Computed values

Within hybrid DFT (HSE06), rhombohedral Rb2Hg3Sn2F12 (rubidium mercury tin fluoride) (space group R-3, No. 148) is found to have a calculated smallest direct band-gap energy E_g,dir of 3.19 eV.
Within r2SCAN with spin-orbit coupling, NaLaHgI6 (space group P3) is found to have a valley splitting energy at the top of the valence band with the r2SCAN meta-GGA of 0.000 meV.
Within DFT (PBEsol), Li3NiSi (space group R3m) is found to have a magnetic moment per atom of 0.00 Bohr magnetons per atom.
triclinic CsSb3O4I2 (space group P1, No. 1) was studied in DFT (r2SCAN), where its heat of formation equals -1.28 eV atom⁻¹.
trigonal Cd2SeBr2 (space group P-3m1, No. 164) was studied in HSE06+D3, where its heat of formation equals -0.84 eV atom⁻¹.
Within r2SCAN, of the electrons alone, at long wavelengths, triclinic Pb(SCN)Cl (space group P-1, No. 2) is found to have a refractive index n of 2.132 and a birefringence of 0.524.
Within hybrid DFT (HSE06), RbCa2Sb3O10 (space group P4/mmm) is found to have a calculated smallest direct band-gap energy E_g,dir of 1.79 eV and a crystallographic density D_x of 5.05 g/cm3.
trigonal Cd2SeCl2 (space group P-3m1, No. 164) was studied in hybrid DFT (HSE06), where its calculated E_gap equals 2.15 eV.
TiPN3 (space group Cc) was studied in DFT (r2SCAN), where its maximum thickness-extensional electromechanical coupling k_t² equals 1.0 %, its piezoelectric charge coefficient d_33 along the direction of its maximum equals 5.9 pC/N, its largest e_33 over all crystal orientations equals 0.68 C/m2, its largest thin-film transverse piezoelectric coefficient e31,f equals 0.98 C/m2, its maximum longitudinal piezoelectric voltage coefficient equals 53.9 mV m/N and its maximum energy harvesting figure of merit e31,f²/ε equals 8.4 GPa.
Within DFT (r2SCAN), scheelite-type potassium pertechnetate is found to have an electronic part of the relative permittivity (ε_el) of 2.71, a min. optical phonon freq. of 69 1/cm, a highest Γ-point phonon frequency including LO–TO splitting of 970 1/cm and a width of the negative-permittivity region between 770 and 1250 cm⁻¹ of 46 1/cm.
tetragonal LaNi5Sb3 (lanthanum nickel antimonide) (space group P4/mmm, No. 123) was studied in DFT (r2SCAN), where its highest zone-centre vibrational wavenumber excluding the longitudinal-optical (LO) shift equals 247 1/cm and its min. optical phonon freq. equals -60 1/cm.
Within PET-OMAD, quasi-harmonic to first order (on a structure that the potential relaxed and DFT didn't), cubic NbOsSb (niobium osmium antimonide) (space group F-43m, No. 216) is found to have a MLIP-predicted CLTE at T = 300 K, averaged over the three axes of 6.3 ×10⁻⁶ K⁻¹, a mean linear thermal expansion coefficient from 300 to 1000 K predicted by a machine-learning potential of 6.6 ×10⁻⁶ K⁻¹, an average Grüneisen parameter at 300 K from a machine-learning potential of 1.70, an a-axis CTE at 300 K (MLIP) of 6.3 ×10⁻⁶ K⁻¹, a coefficient of thermal expansion in the b direction at 300 K calculated with a machine learning interatomic potential of 6.3 ×10⁻⁶ K⁻¹ and a thermal expansion coefficient along the c axis at 300 K from a machine-learned potential of 6.3 ×10⁻⁶ K⁻¹.
trigonal InTiO3 (indium titanium oxide) (space group P-31m, No. 162) was studied in an independent-particle absorption spectrum (r2SCAN, shifted to G0W0's gap), where its Abbe value equals 21.3, its difference in optical absorption threshold between polarizations equals 0.01 eV, its theoretical maximum solar cell efficiency for a film 500 nm thick equals 0.0 %, its linear absorption coefficient at a wavelength of 315 nm equals 0.00 per μm, its birefringence Δn at 315 nm equals 0.204 and its n(315 nm) equals 2.41.
Within phonons alone in PBEsol, at 300 K, rhombohedral Y-Pt-Ga compound Y2Pt3Ga (space group R-3m, No. 166) is found to have an electron MFP at 300 K of 7.1 nm.
Within r2SCAN+rVV10, tetragonal SrO2 (strontium peroxide) (space group I4/mmm, No. 139) is found to have a calculated smallest direct band-gap energy E_g,dir of 3.41 eV.
hexagonal RbGe3TaO9 (space group P-6c2, No. 188) was studied in r2SCAN+rVV10, where its heat of formation equals -2.24 eV atom⁻¹.
tetragonal Ca2NiN2 (calcium nickel nitride) (space group I4/mmm, No. 139) was studied in r2SCAN+rVV10, where its magnetic moment per atom equals 0.00 Bohr magnetons per atom.
monoclinic Li5AgAs2 (lithium silver arsenide) (space group Pm, No. 6) was studied in hybrid DFT (HSE06), where its mean atomic volume equals 15.0 Å3/atom.
Within hybrid DFT (HSE06), tetragonal CaAu2O4 (calcium gold oxide) (space group I4_1/a, No. 88) is found to have a heat of formation of -1.02 eV atom⁻¹.
orthorhombic LuYSc2O6 (lutetium yttrium scandium oxide) (space group Pmn2_1, No. 31) was studied in DFT (r2SCAN), where its shear elastic modulus equals 89 GPa and its Young's modulus of elasticity equals 230 GPa.
Within r2SCAN+rVV10, trigonal K3Pb3Sn2SiH3 (space group P31m, No. 157) is found to have a heat of formation of -0.16 eV atom⁻¹.
SrH2 (space group Fm-3m) (temperature: 300) was studied in Boltzmann equation in PET-MAD, on a structure that the potential relaxed and DFT didn't, where its off-diagonal share of the lattice thermal conductivity at 300 K in an MLIP-based BTE calculation equals 1 %, its τ_4ph⁻¹/τ_tot⁻¹ for heat-carrying phonons at T = 300 K (machine-learned potential, Boltzmann equation) equals 10 %, its mean free path above which phonons carry half of the heat at 300 K (Boltzmann transport, machine-learned potential) equals 104.0 nm, its aa component of the lattice thermal conductivity tensor at 300 K (phonon Boltzmann equation, ML interatomic potential) equals 32.78 W/(m K), its lattice contribution to the thermal conductivity along b at 300 K (Boltzmann transport, ML interatomic potential) equals 32.78 W/(m K) and its κ_L along c at 300 K (MLIP-BTE) equals 32.78 W/(m K).
NaRu2P2 (space group I4/mmm) was studied in DFT (PBEsol), where its phonon contribution to the resistivity at T = 300 K along the best-conducting axis equals 26.49 μΩ cm, its ratio of the largest to the smallest principal resistivity equals 1.39, its ρ_ph(77 K) from Ziman's resistivity formula equals 3.94 μΩ cm, its relative temperature coefficient of the electron-phonon resistivity, d(ln ρ)/dT, at 300 K equals 0.39 % per K, its electron mean free time in the Drude model at 300 K equals 10.7 fs and its unscreened plasma energy ħω_p calculated with the PBEsol functional equals 3.96 eV.
Within DFT (r2SCAN), CsCl-type PdBe is found to have a phonon-limited resistivity at 300 K along the most conductive direction (r2SCAN) of 10.08 μΩ cm, a maximum-to-minimum directional resistivity ratio from the r²SCAN functional of 1, a phonon-limited resistivity at 77 K from the Ziman formula (r2SCAN) of 1.27 μΩ cm, a temperature coefficient of the phonon-limited resistivity at 300 K in r2SCAN of 0.40 % per K, an electron transport lifetime τ_tr at 300 K (Drude model, r2SCAN) of 9.1 fs and an unscreened plasma frequency ω_p from the r²SCAN functional of 7.30 eV.
Zn2Sb3Br (space group C2/c) was studied in DD-r2SCANH with spin-orbit coupling, where its DD-r2SCANH minimum direct gap minus fundamental gap equals 0.25 eV.
ZrCoSn (space group P-62m) was studied in DFT (r2SCAN), where its mean atomic volume equals 17.6 Å3/atom. When ZrCoSn (P-62m) is measured, the volume is 17.48 Å³/atom (diffraction).
Within DFT (r2SCAN), hexagonal HgW2AsS3 (space group P-6m2, No. 187) is found to have a crystallographic density D_x of 6.18 g/cm3, an energy relative to competing phases of 66 meV atom⁻¹ and an E_coh of 4.55 eV atom⁻¹.
demicheleite-(Br) (bismuth sulfobromide) was studied in hybrid DFT (HSE06), where its calculated E_gap equals 2.63 eV. In experiments on BiSBr (Pnma), the optical gap is 1.96 eV (optical absorption).
Within r2SCAN+rVV10, orthorhombic NaHgVO4 (sodium mercury vanadium oxide) (space group Cmcm, No. 63) is found to have a calculated E_gap of 2.71 eV.
orthorhombic Rb2MoO2F4 (space group Ama2, No. 40) was studied in hybrid DFT (HSE06), where its calculated E_gap equals 5.12 eV.
Within DFT (r2SCAN), Ca2B6O11 (space group P21/c) is found to have an ε(0) of 6.9.
Within DFT (r2SCAN), hexagonal CaBeSi (calcium beryllium silicide) (space group P-6m2, No. 187) is found to have a phonon-limited resistivity at 300 K along the most conductive direction (r2SCAN) of 29.34 μΩ cm.